Calculated properties

## K$_{2}$LiAs [R3m, rhombohedral]
DFT (PBEsol) results
E$_{f}$: -0.4 eV/atom

## In$_{3}$GaSb$_{4}$ [R3m, rhombohedral]
DFT (PBEsol) results
remark: metallic, and in good metals electrons carry most of the heat; the lattice part leaves out scattering by electrons, so may be too high
lowest optical-branch frequency at the BZ center (negative for an imaginary mode): 28.08 cm-1
lattice thermal conductivity at 300 K, averaged over x, y and z: 8.866 W m-1 K-1
lattice thermal conductivity perpendicular to the c axis at 300 K: 9.437 W m-1 K-1
lattice thermal conductivity (κ$_{xx}$ + κ$_{yy}$ + κ$_{zz}$)/3 at 300 K with one isotope per element: 8.921 W m-1 K-1

## WGe [P213], -4.5% uniaxial strain along [111]
HSEsol results
remark: without LO-TO splitting
maximum zone-center phonon frequency (no LO-TO splitting): 335 cm-1

## NbMo$_{2}$Se$_{2}$Te$_{4}$ [P3m1, trigonal], 3 GPa
r²SCAN+rVV10 results
electronic density of states near the Fermi level (within about 0.2 eV): 0.430 states/eV per atom

## Pt$_{3}$Al [Fm$\bar{3}$m, cubic], lattice fixed to that of Cu$_{3}$Al
SCAN results
computed band gap E$_{g}$: 0.0 eV

## V2MoS5Te [P3m1]
r²SCAN+D3(BJ) results
remark: without LO-TO splitting
maximum zone-center phonon frequency (no LO-TO splitting): 459 cm-1

## Ru2B [Pnnm]
r²SCAN+SOC results
E$_{f}$: 0.0 eV/atom

## Rb2ZnO2 [I4/mmm]
DFT-LDA results
cell volume per atom: 21 A^3/atom
experiment: Rb2ZnO2 (P21/c): volume 21.15 Å³/atom (diffraction)

## HfTiMoNi [P4mm]
PET-OMat-S (machine-learned potential) results
elastic stiffness coefficient c$_{44}$: 33.68 GPa
Poisson's ratio (Voigt–Reuss–Hill average): 0.365
polycrystalline P-wave velocity: 4.650 km/s
polycrystalline shear wave velocity: 2.144 km/s
Debye temperature from elastic constants: 285.5 K

## InGaNSb [Pmn2$_{1}$, orthorhombic]
PET-OMat-S (machine-learned potential) results
isotropic shear modulus μ (Hill approximation): 30.61 GPa
VRH Young's modulus: 79.69 GPa
Poisson's ratio (Voigt–Reuss–Hill average): 0.302
polycrystalline P-wave velocity: 4.215 km/s
polycrystalline shear wave velocity: 2.246 km/s
Debye temperature from elastic constants: 267.0 K

## ZrVP [P$\bar{6}$2m, hexagonal], lattice fixed to that of ZrMoP
PBEsol+DMFT results
computed band gap E$_{g}$: 0.0 eV

## Ta$_{2}$Rh$_{2}$In [I4/mmm, tetragonal]
DFT (PBEsol) results
E$_{f}$: -0.4 eV/atom

## Mg$_{3}$Zn$_{2}$O$_{5}$ [C2/m, monoclinic]
DFT (PBEsol) results
electron effective mass m*: 0.28 mₑ

## Ga$_{7}$As$_{4}$Sb$_{3}$ [R3m, rhombohedral]
DFT (r2SCAN) results
cell volume per atom: 25 A^3/atom

## Ca$_{3}$Pd$_{6}$Sn$_{2}$Pb [C2/m, monoclinic]
MACE-MPA-0 (machine-learned potential) results
polycrystalline shear wave velocity: 1.740 km/s
Debye temperature from elastic constants: 206.5 K

## In$_{5}$AlN$_{6}$ [Pmm2, orthorhombic]
PET-OMAD-S (machine-learned potential) results
lattice thermal conductivity at 300 K, averaged over x, y and z: 42.83 W m-1 K-1
lattice thermal conductivity (κ$_{xx}$ + κ$_{yy}$ + κ$_{zz}$)/3 at 300 K with one isotope per element: 43.08 W m-1 K-1